Computed values

tetragonal ordered PbZr0.5Ti0.5O3 (space group P4mm, No. 99) / LDA (remark: doubtful: it includes the strain energy of another functional's geometry) / formation energy from the elements -2.68 eV atom⁻¹
tetragonal calcium indium silicide (CaIn2Si2) (space group P4mm, No. 99) / MACE-MPA-0 (machine-learned potential) / formation energy from the elements 0.10 eV atom⁻¹
orthorhombic Mn-Fe-Pd-Ni compound MnFe2Pd3Ni6 (space group Pmm2, No. 25) / PBEsol / formation energy from the elements -0.06 eV atom⁻¹
Na6CTe (space group Pmmm) / PET-OMAD-S (machine-learned potential) / formation energy from the elements 0.26 eV atom⁻¹
hexagonal MoSiC2 (space group P6_3mc, No. 186) / revPBE (remark: doubtful: it includes the strain energy of another functional's geometry) / formation energy from the elements 0.27 eV atom⁻¹
rhombohedral lanthanum tungsten phosphide (LaWP3) (space group R-3c, No. 167) / PBEsol / formation energy from the elements -0.54 eV atom⁻¹
hexagonal indium tantalum selenide (InTaSe4) (space group P-6m2, No. 187) / r2SCAN (remark: doubtful: it includes the strain energy of another functional's geometry) / formation energy from the elements -0.52 eV atom⁻¹
orthorhombic In6SbBi5 (space group Pmm2, No. 25) / PBE / formation energy from the elements -0.01 eV atom⁻¹
tetragonal TaNb2PO10 (space group P4mm, No. 99) / PBE (remark: doubtful: it includes the strain energy of another functional's geometry) / formation energy from the elements -2.30 eV atom⁻¹
trigonal ordered In0.5Al0.5N (space group P3m1, No. 156) / PBE / formation energy from the elements -0.50 eV atom⁻¹
monoclinic iridium nickel silicide (IrNi3Si4) (space group Pm, No. 6) / RPBE (remark: doubtful: it includes the strain energy of another functional's geometry) / formation energy from the elements -0.52 eV atom⁻¹
Cd2Bi2Te5 (space group P-3m1) / MS2 (remark: doubtful: it includes the strain energy of another functional's geometry) / formation energy from the elements -0.16 eV atom⁻¹
CdI2-type VTe2 / SevenNet-0 (machine-learned potential) (remark: doubtful: it includes the strain energy of another functional's geometry) / formation energy from the elements -0.31 eV atom⁻¹
hexagonal Hf3Si3N8 (space group P-6, No. 174) / RPBE (remark: doubtful: it includes the strain energy of another functional's geometry) / formation energy from the elements -0.89 eV atom⁻¹
orthorhombic bismuth tantalum oxide (BiTaO4) (space group Cmmm, No. 65), relaxed from Cmmm / MACE-MPA-0 (machine-learned potential) / formation energy from the elements -2.29 eV atom⁻¹
trigonal Ga2NP (space group P3m1, No. 156) / MACE-MPA-0+D3(BJ) (machine-learned potential) / formation energy from the elements -0.27 eV atom⁻¹
Zr2NbV2Re (space group C2/m) / PBEsol / formation energy from the elements -0.17 eV atom⁻¹
trigonal hafnium tungsten nitride (HfWN2) (space group P3m1, No. 156) / PET-OMat-S (machine-learned potential) / formation energy from the elements -0.62 eV atom⁻¹
triclinic BiNbO4 / r2SCAN / formation energy from the elements -2.30 eV atom⁻¹
rhombohedral silver gold oxide (AgAu3O2) (space group R-3m, No. 166) / PBEsol / formation energy from the elements 0.01 eV atom⁻¹
monoclinic ordered Sn0.5Ge0.5Te (space group P2/m, No. 10), ordered P2/m structure / SevenNet-l3i5 (machine-learned potential) / formation energy from the elements -0.18 eV atom⁻¹
trigonal HfSi3C4 (space group P3m1, No. 156) / MACE-MPA-0 (machine-learned potential) / formation energy from the elements -0.07 eV atom⁻¹
Ti2HfMoC4 (space group P2/m) / optB86b-vdW / formation energy from the elements -0.75 eV atom⁻¹
rhombohedral Ni-Pt compound NiPt (space group R-3m, No. 166) / AM05 / formation energy from the elements -0.03 eV atom⁻¹ [observed: NiPt (P4/mmm): formation enthalpy -19 kJ/mol, or -0.096 eV/atom (298 K, calorimetry)]
TlLiOS (space group P4/nmm) / PBE+D3(BJ) / formation energy from the elements -0.68 eV atom⁻¹
orthorhombic zirconium tantalum silicide (ZrTa3Si8) (space group Amm2, No. 38) / PBE / formation energy from the elements -0.36 eV atom⁻¹
EuZrO2Cl2 (space group P4mm) / MACE-MPA-0 (machine-learned potential) / formation energy from the elements -2.79 eV atom⁻¹
trigonal lead germanide (Pb5Ge7) (space group P3, No. 143) / LDA (remark: doubtful: it includes the strain energy of another functional's geometry) / formation energy from the elements 0.29 eV atom⁻¹
monoclinic ordered Sc0.5In0.5N (space group Cm, No. 8) / MACE-MPA-0 (machine-learned potential) / formation energy from the elements -0.82 eV atom⁻¹
tetragonal calcium tin titanium oxide (Ca2SnTiO6) (space group P4/mmm, No. 123) / SevenNet-0 (machine-learned potential) / formation energy from the elements -2.61 eV atom⁻¹
B2NP (space group P3m1) / r2SCAN+D3(BJ)-ATM / formation energy from the elements 0.01 eV atom⁻¹
WTi3Si4 (space group Pm) / PET-MAD-S 1.6 (machine-learned potential) / formation energy from the elements -0.61 eV atom⁻¹